According to DFT (PBEsol), an Al substitutional on Si (Al_Si) in GeN2OSi (Cm, no. 8) (25% Al substitution) has a net spin moment of the cell of 0.915 μB and a largest spin moment on one atom of 0.094 μB.
At the MACE-MPA-0 (machine-learned potential) level, AsFe4P (P4mm, no. 99) (remark: not the ground state) shows a bulk modulus of 123 GPa.
According to DFT (PBEsol), Cu2NiSn (P21/m, no. 11) has an energy of formation of -0.10 eV per atom. Experimentally, Cu2NiSn (alloy, Fm-3m) has a formation enthalpy of -56.39 kJ/mol (298 K, tin solution drop calorimetry).
At the GFN1-xTB (tight binding) level, CGe5Si6 (P3m1, no. 156) shows a density of states within about 0.4 eV of the Fermi level of 0.095 states/eV per atom.
At the DFT (PBEsol) level, the (110) surface of zinc-blende AlAs (F-43m) (8.0 Å film) shows an electron affinity of 4.35 eV. Experimentally, AlAs (zincblende, F-43m) has an electron affinity of 3.5 eV (298 K).
At the DFT-LDA level, S2Ti (P-3m1, no. 164) (remark: doubtful: it includes the strain energy of another functional's geometry) shows an energy of formation of -1.48 eV per atom. When it is measured, the formation enthalpy is -97.3 kcal/mol (α, 298 K).
According to DFT (PBEsol), ZnCdIn4O8 (F-43m) (remark: doubtful) has a static permittivity of 11.4.
According to vdW-DF, Cd substituting for Cu in LiYCu4 (F-43m) (1 in 16) (remark: doubtful: it includes the strain energy of another functional's geometry) has a substitution energy of 0.35 eV.
At the PBE+D3(BJ) level, the (001) face of InLiO2 (I41/amd, no. 141) (7.1 Å thick layer) shows an electron affinity of 4.42 eV.
At the DFT (PBEsol) level, a Co substitutional on Cu (Co_Cu) in Cu2O (Pn-3m, no. 224) (1 out of 16) shows a lattice constant a of 4.221 Å, a mean distance from the doped site to its 2 nearest neighbours of 1.803 Å and a change in volume per atom of -0.421 %.
According to DFT (PBE), a P substitutional on N (P_N) (next to 6 Nb) in CN2Nb2W (P3m1, no. 156) (1 out of 8) has a density of states within about 0.4 eV of the Fermi level of 0.167 states/eV per atom.
According to r2SCAN meta-GGA, the (110) face of half-Heusler MnNiSb (F-43m, no. 216) (10.3 Å thick layer) has a work function of 4.58 eV.
At the PET-MAD-S 1.6 (machine-learned potential) level, TaNbP2 (Imm2) shows an energy of formation of -1.06 eV per atom.
According to PET-OMat-S (machine-learned potential), Ge2Sb2Se5 (Cm, no. 8) has a volume of 27.2 Å³ per atom.
At the DFT (PBE) level, BaCa2F6 (Immm) (remark: without LO-TO splitting) shows a top optical phonon of 354 cm⁻¹.
At the r2SCAN meta-GGA level, the (110) surface of Ni3Sn2Sb2 (C2/m) (11.3 Å film) (remark: doubtful: it includes the strain energy of another functional's geometry) shows a surface energy of 0.82 J/m².
According to PBE0@PBE, the (110) face of MgO (15.0 Å thick layer) has an ionization potential of 6.38 eV. Measurements on MgO (Fm-3m) find an ionisation energy of 6.7 eV (MIES).
According to HSE03, a 2D sheet of Pt3S2Se6Sn (remark: doubtful) has an ionization potential of 6.25 eV.
At the r2SCAN meta-GGA level, a 2D sheet of AsGe2P (remark: doubtful: it includes the strain energy of another functional's geometry) shows an energy of formation of -0.01 eV per atom.
According to WC, Pd has a density of states within about 0.2 eV of the Fermi level of 2.109 states/eV per atom and a mean Fermi velocity of 2.990 10⁵ m/s.
At the DFT (PBE) level, the (11-20) face of Ba2S6ScTa (R-3, no. 148) (3.5 Å thick layer) shows a surface energy of 0.74 J/m².
At the optB88-vdW level, BFe (Pnma, no. 62) shows a net moment of 0.56 μB per atom. Experiment gives BFe (Pnma) a saturation moment per atom of 0.56 μB (BFe type, bulk magnetic measurements).
According to DFT (PBE), Sc2Ni2Sn (P4/mbm) has a density of states within about 0.2 eV of the Fermi level of 0.708 states/eV per atom.
At the PBE+D3(BJ) level, the (101) face of Bi2O2S (I4/mmm, no. 139) (7.3 Å thick layer) shows an ionization potential of 4.86 eV.